r2SCAN meta-GGA run on AlB2-type B₂Mg, uniaxial [1-100] strain of +4.5%, laterally clamped finished: calculated band gap = 0.0 eV; vs experiment: unstrained B2Mg (P6/mmm): band gap 0 eV (a metal, no gap)
TASK run on CaMg₂Sb₂ (calcium magnesium antimonide) [#164], -1% uniaxial deformation along [11-20] finished: calculated band gap = 2.0 eV
DFT (PBEsol) run on Mg₂S₄SeZn₃ [#160], biaxially strained by +3% in the (0001) plane finished: calculated band gap = 1.6 eV
DFT (PBEsol) run on alpha-N₄Si₃ finished: calculated band gap = 4.5 eV; vs experiment: optical gap 5.6 eV (powder, diffuse reflectance edge)
PBE0@PBE run on CdI2-type O₂Pt, biaxially strained by +3.6% in the (0001) plane, cell otherwise fixed finished: calculated band gap = 3.2 eV; vs experiment: O2Pt (P-3m1): band gap 1.8 eV (nanostructure, quoted from Jin et al.)
r2SCAN meta-GGA run on NiRu2Zn [P4/mmm] finished: calculated band gap = 0.0 eV
DFT (PBE) run on ordered Li₃Cd₀.₅Zn₀.₅ [#166], biaxially strained by -3.6% in the (0001) plane, cell otherwise fixed finished: calculated band gap = 0.0 eV
DFT (PBEsol) run on intermetallic Ti₂IrCu [#123], in the Ti₂CoCu lattice finished: calculated band gap = 0.0 eV
DFT (PBEsol) run on fluorite-type H₂Lu [#225], biaxially strained by -1% in the (111) plane finished: calculated band gap = 0.0 eV; vs experiment: unstrained H2Lu (Fm-3m): band gap 0 eV (a metal, no gap)
HSE06@PBE run on BGa₂In₃N₆ [#156], at 7.5 GPa finished: calculated band gap = 1.3 eV
PBE+D3(BJ) run on MoSeTe [#186], biaxially strained by +1.6% in the (0001) plane finished: calculated band gap = 0.5 eV
HSE06@PBE run on GaSe (gallium selenide), two-dimensional structure finished: calculated band gap = 2.6 eV
DFT (PBEsol) run on As₄Ge₃ [#220], biaxially strained by -0.8% in the (001) plane finished: calculated band gap = 0.0 eV
MS2 run on defect chalcopyrite HgGa2Se4 [I-4], -1.5% uniaxial strain along [001] finished: calculated band gap = 1.4 eV; vs experiment: unstrained HgGa2Se4 (I-4): band gap 1.95 eV (single crystal, photoelectric measurements)
r2SCAN meta-GGA run on pyrite-type PtSb₂ [#205], biaxially strained by +1% in the (001) plane finished: calculated band gap = 0.0 eV; vs experiment: unstrained PtSb2 (Pa-3): band gap 0.1 eV
HSE06 hybrid DFT run on C, sheet, +2.4% biaxial strain in its plane finished: calculated band gap = 0.0 eV
DFT (PBEsol) run on L10 NiFe [P4/mmm], -0.5% biaxial strain in the (001) plane finished: calculated band gap = 0.0 eV
DFT (PBE) run on MgMn₂Se₃ (magnesium manganese selenide) [#63], biaxially strained by +1.5% in the (001) plane finished: calculated band gap = 0.6 eV
GW (G0W0@PBE) run on BrI₂PbRb [#47], p = 1.5 GPa, initial space group Pmmm finished: calculated band gap = 3.0 eV
rev-vdW-DF2 run on ZrS₂ (zirconium sulfide) [#29], +0.75% uniaxial deformation along [100] finished: calculated band gap = 0.8 eV; vs experiment: unstrained ZrS2 (phase not stated): band gap 1.7 eV (bulk)
PBE0@PBE run on SnHf₃O₈ (tin hafnium oxide) [#156], biaxially strained by +1.5% in the (0001) plane finished: calculated band gap = 6.3 eV
HSE06@PBE run on ordered Ga₀.₅Al₀.₅Sb [#8], +3.6% uniaxial deformation along [100] finished: calculated band gap = 1.0 eV
DFT (PBEsol) run on TiHfO4 [F-43m], +1% biaxial strain in the (001) plane finished: calculated band gap = 4.0 eV; vs experiment: TiHfO4 (orthorhombic, Pbcn): optical gap 3.42 eV (film, as deposited, indirect allowed transition, XPS Hf:Ti 0.48:0.52, optical absorption)
LAK run on ordered Mo₀.₅W₀.₅S₂, two-dimensional structure, uniaxial strain of +3% in the sheet plane, transverse to the shortest primitive vector finished: calculated band gap = 1.6 eV